D019 Ni3In by MS-B86bl → DOS near E_F (about ±0.2 eV) 0.788 states/eV per atom, DOS spin polarization near E_F -56.90 %, maximum site-projected spin moment 0.310 Bohr magnetons
Fe3Si [Fm-3m], -2.4% strain applied along the [001] axis by r2SCAN → net spin moment 1.7 μB per atom; vs experimental value: unstrained Fe3Si (D0_3, Fm-3m): saturation moment per atom 1.15 μB (polycrystal, 300 K, MPMS magnetometry)
HfSn2Te6 [C2/m], -1.5% [001] uniaxial strain, lateral dimensions fixed by r2SCAN+D3(BJ) (remark: doubtful) → DOS near E_F (about ±0.2 eV) 0.433 states/eV per atom
Ta8CP3 [P422] by r2SCAN → ρ 14.37 g/cc, average nearest-neighbor distance ⟨d_NN⟩ 2.493 angstrom, unit-cell edge length a 5.834 angstrom, c 5.270 angstrom, ⟨d_NN⟩ (C site, 10-fold coordination) 2.504 angstrom
SnGe2Si2 [Imm2] by MS0 (remark: doubtful: it includes the strain energy of another functional's geometry) → formation energy from the elements 0.1 eV atom⁻¹
La2GaAl2Pb [P-6m2] by optB88-vdW → DOS near E_F (about ±0.2 eV) 0.452 states/eV per atom
Kr [P6_3/mmc] by r2SCAN+D3(BJ) → directionally averaged hole effective mass (harmonic mean) 2.256 mₑ, Hill shear modulus 1.90 GPa, modulus of elasticity (Hill average) 4.75 GPa, elastic modulus C11 5.89 GPa, elastic modulus C12 2.21 GPa
AlTaO4 [P1], on the lattice of GaTaO4 by r2SCAN (remark: doubtful) → electron effective mass m* 1.71 mₑ
In2Al4P5Sb [P3m1] by SCAN → electron effective mass m* 0.37 mₑ
BaCrF6 [Fm-3m] by LDA → net spin moment 0.2 μB per atom
TaMo2W3Al2 [C2], -1.5% (001) biaxial strain by r2SCAN → DOS near E_F (about ±0.2 eV) 0.285 states/eV per atom, elastic strain energy 12.71 meV per atom, direction-averaged in-plane stress σ_ip (positive for tension) -8.669 GPa
β-brass (CuZn) [Pm-3m] by PET-OMat-S (machine-learned potential) → volume 13 Å^3/atom; vs experimental value: volume 12.77 Å³/atom (diffraction)
Mg2C3 [C2/m] by HISS → volume 11 Å^3/atom
PbZn7O8 [P3m1] by HSE06 → calculated electronic band gap 2.4 eV
NbAgSi2 [P4/nmm] by PBEsol → minimum optical phonon frequency ω_min at the Γ point (imaginary modes negative) 36.05 cm⁻¹
TaW5Mo [Fmm2] by LDA (remark: doubtful: it includes the strain energy of another functional's geometry) → formation energy from the elements 0.0 eV atom⁻¹
HfTa3Zr4 [Cmmm] by HSE06 → DOS near E_F (about ±0.2 eV) 1.085 states/eV per atom
Ca2ScAg4Ge3 [P-4m2], lattice parameters set to Ca2ScPd4Ge3 values by AM05 → DOS near E_F (about ±0.2 eV) 0.408 states/eV per atom
Mg2Ga [Pnma] by r2SCAN+rVV10 → DOS near E_F (about ±0.4 eV) 0.287 states/eV per atom
InAl6Sb7 [R3] by SevenNet-0+D3(BJ) (machine-learned potential) → elastic modulus C44 14.89 GPa, Poisson's ratio (Hill) 0.361, Vickers hardness (empirical model) 2.452 GPa, polycrystalline longitudinal sound velocity 4.090 km/s, transverse sound velocity v_t of the polycrystalline aggregate 1.906 km/s, Debye temperature from elastic constants 205.7 K
Ti3Rh5Al4 [Pmm2] by OFR2 → DOS near E_F (about ±0.4 eV) 0.566 states/eV per atom
CoPdNi4 [C2/m], -1.5% strain applied along the [100] axis by EAM (force field) → volume 12 Å^3/atom
CaEuFe4Si4 [Cmmm], -3% biaxial strain in (010), no Poisson relaxation by PBEsol+SOC → net spin moment 0.9 μB per atom
Nb3VAu2 [P1] by PBEsol → unit-cell edge length a 2.747 angstrom, b-axis lattice constant 5.459 angstrom, c 6.937 angstrom, ρ 12.15 g/cc, average nearest-neighbor distance ⟨d_NN⟩ 2.713 angstrom